{"formula": "Ga3Co", "sg": "#136", "xc": "r2SCAN+rVV10", "average volume per atom [Å3/atom]": 15.1, "lab value": "volume = 15.60 Å³/atom (diffraction)"}
{"formula": "PbB4O7", "sg": "Pmn21", "xc": "DFT-PBE", "average volume per atom [Å3/atom]": 8.8, "lab value": "volume = 8.58 Å³/atom (293 K, diffraction)"}
{"formula": "Fe2P-type Pt2Ge", "xc": "r2SCAN-L", "average volume per atom [Å3/atom]": 15.9}
{"formula": "SrNa2GeS4", "sg": "#161", "xc": "r2SCAN0", "average volume per atom [Å3/atom]": 23.2, "lab value": "volume = 23.15 Å³/atom (296 K, diffraction)"}
{"formula": "B2 IrLu", "xc": "optB86b-vdW", "average volume per atom [Å3/atom]": 18.5, "lab value": "volume = 18.46 Å³/atom (diffraction)"}
{"formula": "GdMnO3", "sg": "Pnma", "xc": "BEEF-vdW", "average volume per atom [Å3/atom]": 12.1, "lab value": "volume = 11.59 Å³/atom (diffraction)"}
{"formula": "HgBaSe2", "sg": "#26", "xc": "hybrid DFT (HSE06)", "average volume per atom [Å3/atom]": 31.8, "lab value": "volume = 30.76 Å³/atom (153 K, diffraction)"}
{"formula": "cotunnite-type plumbous bromide", "sg": "#62", "xc": "AM05", "average volume per atom [Å3/atom]": 58.0, "lab value": "volume = 30.32 Å³/atom (diffraction)"}
{"formula": "NbAu2", "sg": "P6/mmm", "xc": "HSE06+D3", "average volume per atom [Å3/atom]": 16.3, "lab value": "volume = 16.69 Å³/atom (diffraction)"}
{"formula": "B4C", "sg": "Cm", "xc": "PET-OMat (a learned potential that was trained on PBE), at its own relaxed structure and not DFT's", "average volume per atom [Å3/atom]": 7.3}
{"formula": "Pt2B", "sg": "#194", "xc": "MS2", "average volume per atom [Å3/atom]": 12.5}
{"formula": "cotunnite-type strontium dihydride", "xc": "LAK", "average volume per atom [Å3/atom]": 15.2, "lab value": "volume = 14.93 Å³/atom (293 K, diffraction)"}
{"formula": "layered perovskite Sr2RuO4", "sg": "I4/mmm", "xc": "vdW-DF3-opt2", "average volume per atom [Å3/atom]": 13.6, "lab value": "volume = 13.55 Å³/atom (100 K, diffraction)"}
{"formula": "palladium (Pd)", "xc": "MS2", "average volume per atom [Å3/atom]": 14.7, "lab value": "volume = 14.71 Å³/atom (diffraction)"}
{"formula": "Cu2ZnSnS4", "sg": "I-4", "xc": "HSE06+D3", "average volume per atom [Å3/atom]": 19.4, "lab value": "volume = 20.02 Å³/atom (293 K, diffraction)"}
{"formula": "wurtzite-stannite MgCu2SiS4", "xc": "PBE0", "average volume per atom [Å3/atom]": 18.9, "lab value": "volume = 18.83 Å³/atom (293 K, diffraction)"}